Calculated properties

Q: What does r²SCAN-L give for Mg2Sb2O7 (#12)?
A: The computed band gap is 2.5 eV.

Task: estimate the HSE result for Al2PSb (#160) (P = 4 GPa).
Answer: computed band gap 0.8 eV

Q: What does SevenNet-l3i5+D3(BJ) (machine-learned potential) give for Na2AgBr3 (#71) (remark: without LO-TO splitting)?
A: The highest optical phonon frequency at Γ is 164 1/cm.

Q: What does SCAN give for NiAl (nickel monoaluminide) (#59) (remark: doubtful: it includes the strain energy of another functional's geometry)?
A: The E_f is -0.7 eV/atom.
As measured, NiAl (Pm-3m) has a formation enthalpy of -120 kJ/mol (give or take 0.041, by oxide melt solution calorimetry).

Q: What does HSE give for Ga4AlAs3Sb2 (#160) (ε_biax = -1.2% in the (10-10) plane)?
A: The mean atomic volume is 25 Å3/atom.

Task: estimate the r²SCAN+D3(BJ) result for ZnCdAl2Br8 (#1).
Answer: electron effective mass m* 0.62 m_0

Q: What does GGA-PBEsol give for W2AuPd3 (#25) (ε = +2.4% along [001], all other strain components zero) (remark: without LO-TO splitting)?
A: The highest optical phonon frequency at Γ is 206 1/cm.

Q: What does GGA-PBEsol give for MgTl2SeSTe2 (#1) (remark: without LO-TO splitting)?
A: The highest optical phonon frequency at Γ is 315 1/cm.

Q: What does r²SCAN give for NaBHfO4 (I-4) (remark: without LO-TO splitting)?
A: The highest optical phonon frequency at Γ is 946 1/cm.

Task: estimate the r²SCAN-L result for MnCuN (#129) (P = 12 GPa).
Answer: electronic density of states near the Fermi level (within about 0.2 eV) 0.358 states/eV per atom, degree of spin polarisation around EF 23.57 % and maximum site-projected spin moment 2.658 μB

Q: What does PET-OMat-S (machine-learned potential) give for Ag2PtCuAl2 (#5) (remark: doubtful: the cells may differ in a second way, such as a distortion that only some of them made, so their differences needn't come from the stated change)?
A: The mean atomic volume is 16 Å3/atom.

Task: estimate the r²SCAN+SOC result for W3S8O (#65) (P = 8 GPa).
Answer: electronic density of states near the Fermi level (within about 0.4 eV) 0.479 states/eV per atom

Task: estimate the r²SCAN result for LuOsSi3 (#107) (keeping the LaOsSi3 lattice) (remark: without LO-TO splitting).
Answer: highest optical phonon frequency at Γ 393 1/cm

Task: estimate the DD-r²SCANH result for AlNbO4 (aluminum niobate) (#216) (P = 8 GPa).
Answer: computed minimum vertical band gap 9.305 eV

Task: estimate the GGA-PBEsol result for TlNaCu2Se2 (#164).
Answer: mean atomic volume 21 Å3/atom

Q: What does HSE give for YScCuAg (F-43m) (on the lattice of YScAuAg)?
A: The computed band gap is 0.0 eV.

Task: estimate the HSE result for TiVTa2O8 (#44).
Answer: Voigt–Reuss–Hill shear modulus 99.08 GPa, E_VRH 254.5 GPa, highest phonon frequency at q = 0 for the cell used in the calculation 852.1 1/cm, maximum site-projected spin moment 2.276 μB, ΔH_mix relative to TiTaO4 (I41md) and VTaO4 (I41md) 28.84 meV/atom and ν_VRH 0.284

Q: What does r²SCAN give for BaAl2O4 (Ama2) (+1% biaxial strain in the (001) plane)?
A: The εs is 11.

Q: What does AK13 give for AgNaCdSiS4 (#82) (keeping the AgCuCdSiS4 lattice)?
A: The computed minimum vertical band gap is 2.860 eV.

Q: What does SCAN give for As2O2Se (#139) (remark: doubtful: it includes the strain energy of another functional's geometry)?
A: The E_f is -0.5 eV/atom.

Q: What does r²SCAN+D3(BJ) give for SrLa2Hg3 (P4/mmm)?
A: The mean atomic volume is 30 Å3/atom.

Q: What does r²SCAN give for PbGe8Si3 (P3m1)?
A: The cell parameter a is 4.022 Å, the lattice constant c is 20.01 Å, the ρ_calc is 5.168 g/cm³, the mean NN distance is 2.445 Å, the d_min(Si–first shell) is 2.397 Å and the longest Si–neighbour distance in the first coordination sphere is 2.571 Å.

Q: What does r²SCAN+SOC give for Fe3Al (Fm-3m)?
A: The net magnetization is 1.9 Bohr magnetons per atom.
In the lab, it shows a saturation moment per atom of 1.3 μB.

Task: estimate the r²SCAN result for NaAlI4 (I-4).
Answer: hole effective mass (harmonic mean over directions) 2.136 m_0

Task: estimate the HISS result for MgCdSe2 (#115) (ε_biax = -0.75% in the (100) plane).
Answer: computed band gap 2.7 eV

Task: estimate the rev-vdW-DF2 result for CrB-type NbB (Cmcm).
Answer: mean atomic volume 11 Å3/atom
As measured, it has a volume of 11.39 Å³/atom (diffraction).

Q: What does r²SCAN give for BeCdSeTe (Pmm2) (+1% uniaxial strain along [001])?
A: The total energy per atom referenced to zero strain is 0.396 meV/atom and the uniaxial stress (tension positive) is 0.540 GPa.

Task: estimate the GGA-PBEsol result for Ti6O (#162) (ε_biax = +2% in the (11-20) plane).
Answer: mean atomic volume 15 Å3/atom
In the lab, unstrained Ti6O (P-31m) shows a volume of 15.43 Å³/atom (diffraction).

Task: estimate the r²SCAN result for CoGe2 (cobalt digermanide) (#64) ((100)-plane biaxial strain: +3%, cell clamped out of plane) (remark: without LO-TO splitting).
Answer: highest optical phonon frequency at Γ 264 1/cm

Task: estimate the HSE result for CuAg4In3 (#187) (remark: doubtful).
Answer: electronic density of states near the Fermi level (within about 0.2 eV) 0.327 states/eV per atom

Task: estimate the r²SCAN result for HgIn4P4Se (R3m).
Answer: hole effective mass (harmonic mean over directions) 0.159 m_0

Q: What does r²SCAN give for La3Zn3SiGe2 (R32)?
A: The computed band gap is 0.0 eV.